Sc5In2N7 (space group R-3m)
functional: PBE
unit-cell parameter a: 3.241 Å
unit-cell parameter c: 54.97 Å

CsMn2P2 (space group I4/mmm)
functional: SevenNet-0 (machine-learned potential)
average volume per atom: 21.8 Å³/atom
experimental value: volume = 23.87 Å³/atom (diffraction)

hawleyite (cadmium sulphide), gallium replacing cadmium, 1-in-16 replacement
functional: PBEsol
theoretical largest spacing between adjacent energy levels near the Fermi level: 0.947 eV
theoretical gap between the highest occupied and lowest unoccupied levels: 0.000 eV
experimental value: undoped CdS (sphalerite, F-43m): band gap = 2.4 eV

NbSnS2 (space group P6_3/mmc), neutral tin-site vacancy, simulation box of 32 atoms
functional: PBE
N(E) within ~0.4 eV of E_F: 0.421 states/eV per atom